Simulation summary

a learned potential, on a structure that the potential relaxed and DFT didn't predicts that Ni2MoO5 [Pnma] has a volume of the MLFF-optimized structure without DFT optimization of 12.38 Å³/atom, an energy of formation ΔEf from a machine-learned interatomic potential at the geometry optimized with that potential rather than DFT of -1.502 eV per atom and a machine-learned force field energy above the hull of competing phases (MLFF-optimised geometry, not optimised by DFT) of 150 meV/atom.

a learned potential, on a structure that the potential relaxed and DFT didn't gives TiAlAs2 [P4/nmm] a volume of the MLFF-optimized structure without DFT optimization of 17.38 Å³/atom, an energy of formation ΔEf from a machine-learned interatomic potential at the geometry optimized with that potential rather than DFT of -0.288 eV per atom and a machine-learned force field energy above the hull of competing phases (MLFF-optimised geometry, not optimised by DFT) of 526 meV/atom.

a learned potential, on a structure that the potential relaxed and DFT didn't gives YBeH2BO5 [Pc] a volume of the MLFF-optimized structure without DFT optimization of 8.20 Å³/atom, an energy of formation ΔEf from a machine-learned interatomic potential at the geometry optimized with that potential rather than DFT of -2.685 eV per atom and a machine-learned force field energy above the hull of competing phases (MLFF-optimised geometry, not optimised by DFT) of 41 meV/atom.

a learned potential, on a structure that the potential relaxed and DFT didn't predicts that SrNbAs2 [R-3m] has a volume of the MLFF-optimized structure without DFT optimization of 22.44 Å³/atom, an energy of formation ΔEf from a machine-learned interatomic potential at the geometry optimized with that potential rather than DFT of -0.864 eV per atom and a machine-learned force field energy above the hull of competing phases (MLFF-optimised geometry, not optimised by DFT) of 167 meV/atom.

a learned potential, on a structure that the potential relaxed and DFT didn't predicts that Li3WO5H [P-1] has a volume of the MLFF-optimized structure without DFT optimization of 8.93 Å³/atom, an energy of formation ΔEf from a machine-learned interatomic potential at the geometry optimized with that potential rather than DFT of -2.161 eV per atom and a machine-learned force field energy above the hull of competing phases (MLFF-optimised geometry, not optimised by DFT) of 59 meV/atom.

a learned potential, on a structure that the potential relaxed and DFT didn't predicts that B13As3 [P1] has a volume of the MLFF-optimized structure without DFT optimization of 9.80 Å³/atom, an energy of formation ΔEf from a machine-learned interatomic potential at the geometry optimized with that potential rather than DFT of -0.105 eV per atom and a machine-learned force field energy above the hull of competing phases (MLFF-optimised geometry, not optimised by DFT) of 96 meV/atom.

a learned potential, on a structure that the potential relaxed and DFT didn't predicts that LiMgBe3P3 [R3m] has a volume of the MLFF-optimized structure without DFT optimization of 13.39 Å³/atom, an energy of formation ΔEf from a machine-learned interatomic potential at the geometry optimized with that potential rather than DFT of -0.561 eV per atom and a machine-learned force field energy above the hull of competing phases (MLFF-optimised geometry, not optimised by DFT) of 70 meV/atom.

a learned potential, on a structure that the potential relaxed and DFT didn't predicts that Ni2P2O7 [Fdd2] has a volume of the MLFF-optimized structure without DFT optimization of 10.53 Å³/atom, an energy of formation ΔEf from a machine-learned interatomic potential at the geometry optimized with that potential rather than DFT of -2.122 eV per atom and a machine-learned force field energy above the hull of competing phases (MLFF-optimised geometry, not optimised by DFT) of 25 meV/atom. As measured, Ni2P2O7 (P21/c) has a volume of 10.68 Å³/atom (diffraction).

a learned potential, on a structure that the potential relaxed and DFT didn't predicts that Pd3NbTe3 [Cmcm] has a volume of the MLFF-optimized structure without DFT optimization of 20.46 Å³/atom, an energy of formation ΔEf from a machine-learned interatomic potential at the geometry optimized with that potential rather than DFT of -0.281 eV per atom and a machine-learned force field energy above the hull of competing phases (MLFF-optimised geometry, not optimised by DFT) of 194 meV/atom.

a learned potential, on a structure that the potential relaxed and DFT didn't predicts that CuAl3Te5 [P1] has a volume of the MLFF-optimized structure without DFT optimization of 28.94 Å³/atom, an energy of formation ΔEf from a machine-learned interatomic potential at the geometry optimized with that potential rather than DFT of -0.527 eV per atom and a machine-learned force field energy above the hull of competing phases (MLFF-optimised geometry, not optimised by DFT) of 2 meV/atom.

a learned potential, on a structure that the potential relaxed and DFT didn't gives Re8OsGe [Amm2] a volume of the MLFF-optimized structure without DFT optimization of 14.49 Å³/atom, an energy of formation ΔEf from a machine-learned interatomic potential at the geometry optimized with that potential rather than DFT of 0.037 eV per atom and a machine-learned force field energy above the hull of competing phases (MLFF-optimised geometry, not optimised by DFT) of 66 meV/atom.

a learned potential, on a structure that the potential relaxed and DFT didn't predicts that CoMnSe3 [Pca21] has a volume of the MLFF-optimized structure without DFT optimization of 18.50 Å³/atom, an energy of formation ΔEf from a machine-learned interatomic potential at the geometry optimized with that potential rather than DFT of -0.581 eV per atom and a machine-learned force field energy above the hull of competing phases (MLFF-optimised geometry, not optimised by DFT) of 46 meV/atom.

a learned potential, on a structure that the potential relaxed and DFT didn't gives CsAgFeCrV2O9 [P21/m] a volume of the MLFF-optimized structure without DFT optimization of 15.30 Å³/atom, an energy of formation ΔEf from a machine-learned interatomic potential at the geometry optimized with that potential rather than DFT of -2.050 eV per atom and a machine-learned force field energy above the hull of competing phases (MLFF-optimised geometry, not optimised by DFT) of 45 meV/atom.

a learned potential, on a structure that the potential relaxed and DFT didn't gives Mn2SiB2 [Cmmm] a volume of the MLFF-optimized structure without DFT optimization of 8.62 Å³/atom, an energy of formation ΔEf from a machine-learned interatomic potential at the geometry optimized with that potential rather than DFT of -0.251 eV per atom and a machine-learned force field energy above the hull of competing phases (MLFF-optimised geometry, not optimised by DFT) of 103 meV/atom.

a learned potential, on a structure that the potential relaxed and DFT didn't gives Zn2Sc2ZrS3 [I4/mmm] a volume of the MLFF-optimized structure without DFT optimization of 17.38 Å³/atom, an energy of formation ΔEf from a machine-learned interatomic potential at the geometry optimized with that potential rather than DFT of -1.303 eV per atom and a machine-learned force field energy above the hull of competing phases (MLFF-optimised geometry, not optimised by DFT) of 246 meV/atom.

a learned potential, on a structure that the potential relaxed and DFT didn't gives AgSi3As5 [P-1] a volume of the MLFF-optimized structure without DFT optimization of 23.16 Å³/atom, an energy of formation ΔEf from a machine-learned interatomic potential at the geometry optimized with that potential rather than DFT of 0.016 eV per atom and a machine-learned force field energy above the hull of competing phases (MLFF-optimised geometry, not optimised by DFT) of 99 meV/atom.

a learned potential, on a structure that the potential relaxed and DFT didn't gives Nb6Si [P4/nbm] a volume of the MLFF-optimized structure without DFT optimization of 17.74 Å³/atom, an energy of formation ΔEf from a machine-learned interatomic potential at the geometry optimized with that potential rather than DFT of 0.028 eV per atom and a machine-learned force field energy above the hull of competing phases (MLFF-optimised geometry, not optimised by DFT) of 301 meV/atom.

a learned potential, on a structure that the potential relaxed and DFT didn't gives MoTeO6 [Pn-3] a volume of the MLFF-optimized structure without DFT optimization of 12.10 Å³/atom, an energy of formation ΔEf from a machine-learned interatomic potential at the geometry optimized with that potential rather than DFT of -1.371 eV per atom and a machine-learned force field energy above the hull of competing phases (MLFF-optimised geometry, not optimised by DFT) of 103 meV/atom.

a learned potential, on a structure that the potential relaxed and DFT didn't predicts that ScSi [Cmmm] has a volume of the MLFF-optimized structure without DFT optimization of 18.98 Å³/atom, an energy of formation ΔEf from a machine-learned interatomic potential at the geometry optimized with that potential rather than DFT of -0.670 eV per atom and a machine-learned force field energy above the hull of competing phases (MLFF-optimised geometry, not optimised by DFT) of 152 meV/atom.

a learned potential, on a structure that the potential relaxed and DFT didn't gives LaYC2 [I4/mmm] a volume of the MLFF-optimized structure without DFT optimization of 19.21 Å³/atom, an energy of formation ΔEf from a machine-learned interatomic potential at the geometry optimized with that potential rather than DFT of -0.111 eV per atom and a machine-learned force field energy above the hull of competing phases (MLFF-optimised geometry, not optimised by DFT) of 253 meV/atom.

a learned potential, on a structure that the potential relaxed and DFT didn't gives RuWO6 [P2] a volume of the MLFF-optimized structure without DFT optimization of 11.94 Å³/atom, an energy of formation ΔEf from a machine-learned interatomic potential at the geometry optimized with that potential rather than DFT of -1.431 eV per atom and a machine-learned force field energy above the hull of competing phases (MLFF-optimised geometry, not optimised by DFT) of 88 meV/atom.

a learned potential, on a structure that the potential relaxed and DFT didn't predicts that V4C3N [R-3m] has a volume of the MLFF-optimized structure without DFT optimization of 8.78 Å³/atom, an energy of formation ΔEf from a machine-learned interatomic potential at the geometry optimized with that potential rather than DFT of -0.587 eV per atom and a machine-learned force field energy above the hull of competing phases (MLFF-optimised geometry, not optimised by DFT) of 110 meV/atom.

a learned potential, on a structure that the potential relaxed and DFT didn't predicts that BaO [I4/m] has a volume of the MLFF-optimized structure without DFT optimization of 31.13 Å³/atom, an energy of formation ΔEf from a machine-learned interatomic potential at the geometry optimized with that potential rather than DFT of -2.657 eV per atom and a machine-learned force field energy above the hull of competing phases (MLFF-optimised geometry, not optimised by DFT) of 216 meV/atom. In the lab, BaO (Fm-3m) shows a formation enthalpy of -548 kJ/mol (quoted experimental value).

a learned potential, on a structure that the potential relaxed and DFT didn't gives FeScSe3 [Fddd] a volume of the MLFF-optimized structure without DFT optimization of 22.21 Å³/atom, an energy of formation ΔEf from a machine-learned interatomic potential at the geometry optimized with that potential rather than DFT of -1.057 eV per atom and a machine-learned force field energy above the hull of competing phases (MLFF-optimised geometry, not optimised by DFT) of 110 meV/atom.